A15 Zr3Au (Pm-3n): theory against experiment

Volume
- calculated, PBE0: 20.83 Å³/atom
- calculated, OFR2: 20.46 Å³/atom
- calculated, BLYP: 21.96 Å³/atom
- calculated, PBE+D3: 20.25 Å³/atom
- calculated, r²SCAN: 20.89 Å³/atom
- calculated, GGA-PBE: 21.05 Å³/atom
- calculated, B3LYP: 21.54 Å³/atom
- calculated, HSE06+D3: 19.73 Å³/atom
- calculated, GGA-PBEsol: 20.21 Å³/atom
- calculated, PET-OMat-S (machine-learned potential): 21.16 Å³/atom
- calculated, HSE: 20.84 Å³/atom
- calculated, BEEF-vdW: 21.25 Å³/atom
- calculated, LDA: 19.7 Å³/atom
- calculated, MACE-MPA-0 (machine-learned potential): 20.61 Å³/atom
- measured: 20.64 Å³/atom (diffraction)

Band gap
- calculated, PBEsol+SOC: 0.00 eV
- calculated, rMS-RPBEl: 0.00 eV
- calculated, RPBE: 0.00 eV
- calculated, rSCAN: 0.00 eV
- calculated, r²SCAN: 0.00 eV
- calculated, vdW-DF-cx: 0.00 eV
- calculated, vdW-DF: 0.00 eV
- calculated, GGA-PBEsol: 0.00 eV
- calculated, GGA-PBE: 0.00 eV
- calculated, LDA: 0.00 eV
- calculated, HSE: 0.00 eV
- calculated, r²SCAN+SOC: 0.00 eV
- calculated, r²SCAN+D3(BJ): 0.00 eV
- calculated, vdW-DF-C09: 0.00 eV
- measured: 0 eV (a metal, no gap)

Superconducting temperature
- calculated, r²SCAN, by Allen and Dynes formula: 3.7 K
- calculated, PBEsol + spin-orbit coupling: 3.2 K
- calculated, Eliashberg theory (on r²SCAN's linear response, with PBEsol's spin-orbit correction), by isotropic Eliashberg theory: 2.7 K
- calculated, r²SCAN: 3.3 K
- calculated, r²SCAN, by McMillan's formula: 3.6 K
- calculated, PBEsol + spin-orbit coupling, by McMillan's formula: 3.4 K
- calculated, PBEsol + spin-orbit coupling, by Allen and Dynes formula: 3.5 K
- measured: 0.92 K

Lattice constant a
- calculated, r²SCAN+D3: 5.477 Å
- calculated, AM05: 5.446 Å
- calculated, HSE: 5.503 Å
- calculated, vdW-DF-cx: 5.455 Å
- calculated, LDA: 5.401 Å
- calculated, GGA-PBE: 5.522 Å
- calculated, vdW-DF2: 5.65 Å
- calculated, r²SCAN+rVV10: 5.488 Å
- calculated, GGA-PBEsol: 5.448 Å
- calculated, BLYP: 5.601 Å
- calculated, HSE06+D3: 5.404 Å
- calculated, PBE0: 5.503 Å
- calculated, r²SCAN: 5.51 Å
- calculated, r²SCAN-L: 5.524 Å
- measured: 5.486 Å (diffraction)